compound, space group, case, theory, remark, result, lab value
P2Se4TiZr3, Pm, -, rVV10, doubtful, electronic density of states near the Fermi level (within about 0.2 eV) 0.434 states/eV per atom, -
Ga2Se2Te, R3m, -, r2SCAN+rVV10, -, crystallographic density Dx 5.989 g/cc; mean nearest-neighbor separation 2.621 angstrom; a-axis length 3.766 angstrom; lattice parameter c 28.77 angstrom; average of the 6 shortest interatomic distances from the Ga site 2.686 angstrom, -
I4K2Pb, C2/m, -, HSE06, -, theoretical minimum direct energy gap 3.349 eV, -
BaBr6K2Mn, P-3m1, -, MACE-MPA-0 (machine-learned potential), -, formation energy from the elements -1.71 eV atom⁻¹, -
CMg2NTi4, P-3m1, -, PBEsol, -, V/N 14.8 Å³/atom, -
Sc2ZnAl, Pmma, -, PBEsol, -, lowest zone-center optical phonon frequency (negative if imaginary) 48.96 cm^-1; λep 0.303; conduction-electron mean free path at 300 K 5.460 nm, -
HfZn2Zr, P4mm, -, vdW-DF3-opt2, -, formation energy from the elements -0.17 eV atom⁻¹, -
Cu3Au-type InPt3, -, uniaxially strained by +3.6% along [001], r2SCAN+SOC, -, V/N 16.3 Å³/atom, unstrained InPt3 (Pm-3m): volume 15.86 Å³/atom (diffraction)
AsBeCs2PRb2, R3m, -, PBEsol+D3(BJ)+SOC, -, theoretical bandgap energy 0.75 eV, -
K2TlPO4, I-42m, -, PBEsol, -, formation energy from the elements -1.94 eV atom⁻¹, -
Cl6InK2Tl3, C2, -, HSE06, -, V/N 33.6 Å³/atom, -
AuGa2La, R-3m, -, PBEsol, -, V/N 21.4 Å³/atom, -
Li3Zn, P-6m2, -, rSCAN, -, V/N 17.0 Å³/atom, -
SSe7V2W2, P3m1, using the W2Mo2SSe7 cell parameters, PBEsol+DMFT, -, largest paramagnetic-state d-shell local moment at long times 0.567 Bohr magnetons; max. instantaneous d moment 1.867 Bohr magnetons; QP mass enhancement 1.534, -
delafossite AlCuO2, R-3m, +2% equibiaxial strain in (10-10), r²SCAN, -, lowest zone-center optical phonon frequency (negative if imaginary) 159.0 cm^-1; direction-averaged optical dielectric constant 5.243; directionally averaged long-wavelength refractive index 2.290, "unstrained AlCuO2 (R-3m): electronic permittivity 3.6 (single crystal, along c, refractive index from interference fringes)"
CaCoAuGe2, F222, -, PBEsol+SOC, -, net magnetization 0.26 Bohr magnetons per atom, -
KLiMgTe2, P3m1, -, HSE06, -, Debye temperature from elastic wave velocities 209.7 K, -
pyrite-type MgO2, -, -1% equibiaxial strain in (001), r²SCAN, -, lowest zone-center optical phonon frequency (negative if imaginary) 225.0 cm^-1; Tr(κL)/3 at 300 K 41.06 W/(m·K); lattice thermal conductivity (κxx + κyy + κzz)/3 at 300 K with one isotope per element 43.62 W/(m·K), -
Hf3SSe3Te2, P3m1, -, r²SCAN, -, electronic density of states near the Fermi level (within about 0.2 eV) 0.151 states/eV per atom, -
In2O7Si2, C2/m, -, RS-DDH, -, theoretical bandgap energy 5.85 eV, -
InAl4P5, I-4m2, -, EV93, -, hole effective mass (harmonic mean over directions) 0.393 m_e, -
IrSi2Ti2, P4/mbm, -, r²SCAN, doubtful, ρph(300 K) in the ab plane 181.2 μΩ·cm; c-axis electron-phonon resistivity at 300 K 45.77 μΩ·cm; λep 0.372; conduction-electron mean free path at 300 K 3.265 nm, -
Al3InSb4, I-42m, -2% equibiaxial strain in (100), PBEsol, doubtful, direction-averaged optical dielectric constant 12.87; directionally averaged long-wavelength refractive index 3.587, -
F6He2MgTi, Fm-3m, -, HSE06, -, theoretical minimum direct energy gap 6.912 eV, -
SrS2, Immm, -, PBEsol, -, lowest zone-center optical phonon frequency (negative if imaginary) 115.1 cm^-1, -
Ni3PtAu4, R-3m, -, RPA@PBEsol, doubtful: it includes the strain energy of another functional's geometry, mixing energy relative to PtAu and NiAu in the R-3m structure -25.44 meV per atom, -
Zn5Ge, C2/m, -, optB88-vdW, doubtful: it includes the strain energy of another functional's geometry, formation energy from the elements 0.11 eV atom⁻¹, -
C4Nb2SiTi, P3m1, -, HSE06, -, V/N 12.8 Å³/atom, -
MgCdSSe, P3m1, +2% biaxial strain in the (0001) plane, HSE06, -, theoretical bandgap energy 2.30 eV, -
CdHgTe2, P-4m2, -, PET-OMAD-S (machine-learned potential), -, "Tr(κL)/3 at 300 K 1.241 W/(m·K); phonon thermal conductivity κph in the plane normal to c at 300 K 1.257 W/(m·K); κL,c(300 K) 1.210 W/(m·K); lattice thermal conductivity (κxx + κyy + κzz)/3 at 300 K with one isotope per element 1.245 W/(m·K)", -
As2CrTi, P-3m1, -, HSE06, -, theoretical bandgap energy 0.00 eV, -
Cd2InKSe2Te2, Fmm2, -, r2SCAN+D3(BJ)-ATM, -, hole effective mass (harmonic mean over directions) 0.422 m_e, -